Simulation summary

[r²SCAN+rVV10] BaSrSnS₄ (Ama2, #40): magnetic moment = 0.0 Bohr magnetons per atom
[r2SCAN] WIr₃ (Pm3̄m, #221): calculated Eg = 0.0 eV
[r2SCAN] Pt₈In₂As (P4/mmm, #123): magnetic moment = 0.0 Bohr magnetons per atom
[PBE] lanthanum manganite (Fdd2, #43): ΔHf = -2.4 eV atom⁻¹; vs lab value: LaMnO3 (Pnma): formation enthalpy -1425 kJ/mol (298.15 K, experimental standard enthalpy)
[r²SCAN+rVV10] lead(IV) sulfide (I4/mcm, #140): cell volume per atom = 23 Å^3/atom
[r²SCAN+rVV10] K₂ZnS₂ (Ibam, #72): ΔHf = -1.3 eV atom⁻¹
[HSE06] MgBe₂F₆ (C2, #5): calculated minimum direct band gap = 9.36 eV, ρ = 1.66 g cm⁻³, E_compound − E_competing phases = 56 meV/atom
[G0W0 with the Bethe-Salpeter equation (from r²SCAN)] Cs₂NaBr₃ (Pmmm, #47): calculated optical energy gap from BSE on top of G0W0 = 5.71 eV, G0W0-BSE energy of the first direct exciton = 5.72 eV, calculated exciton binding energy Eb accounted for in the optical band gap = 0.76 eV
[r²SCAN+rVV10] Ba₃Sn₂O₅(OH)₄ (C2, #5): G-modulus = 62 GPa, modulus of elasticity in tension = 156 GPa
[r²SCAN+U+rVV10] Rb₂CuMnCl₆ (R3̄m, #166): cell volume per atom = 24 Å^3/atom
[PBE] LiSr₂MnH₆ (Fm3̄m, #225): ρ = 3.82 g cm⁻³, E_compound − E_competing phases = 27 meV/atom, energy of cohesion = 2.65 eV atom⁻¹
[r2SCAN] Cs2AuSbCl6 (I4/mmm): cell volume per atom = 31 Å^3/atom
[PBE] Ba4Zr3O10 (I4/mmm), no spin: ΔHf = -3.2 eV atom⁻¹
[r²SCAN+U] Na₂FeScO₄ (P2/m, #10): ρ = 3.93 g cm⁻³, E_compound − E_competing phases = 12 meV/atom
[HSEsol] SrAu₂SnSe₄ (I222, #23): cell volume per atom = 28 Å^3/atom
[r2SCAN] beta-Nb2N (P-31m): magnetic moment = 0.0 Bohr magnetons per atom
[r2SCAN] GdNi3IrB (P6/mmm): ΔHf = -0.4 eV atom⁻¹
[r²SCAN+U] Co₂SbO₅ (P1, #1): ΔHf = -1.3 eV atom⁻¹
[HSEsol] Li₄LaBr₅ (R3m, #160): magnetic moment = 0.0 Bohr magnetons per atom
[PBE] KOs2O6 (Fm-3m): ρ = 7.57 g cm⁻³, energy of cohesion = 5.18 eV atom⁻¹, density of states at the Fermi energy = 0.47 per eV per atom
[r²SCAN+rVV10] K₂AuAs (P3̄m1, #164): G-modulus = 6 GPa, modulus of elasticity in tension = 17 GPa
[r2SCAN] ThIr₂Si₂ (P4/nmm, #129): ρ = 12.89 g cm⁻³, E_compound − E_competing phases = -95 meV/atom, energy of cohesion = 7.07 eV atom⁻¹, density of states at the Fermi energy = 0.53 per eV per atom
[HSE06 with spin-orbit coupling] cesium monoantimonide (P3₁21, #152): HSE06 direct–fundamental gap difference including SOC = 0.13 eV, spin–orbit lowering of the HSE06 gap Eg = 0.14 eV
[r²SCAN+rVV10] tantalum oxytrifluoride (P1̄, #2): magnetic moment = 0.0 Bohr magnetons per atom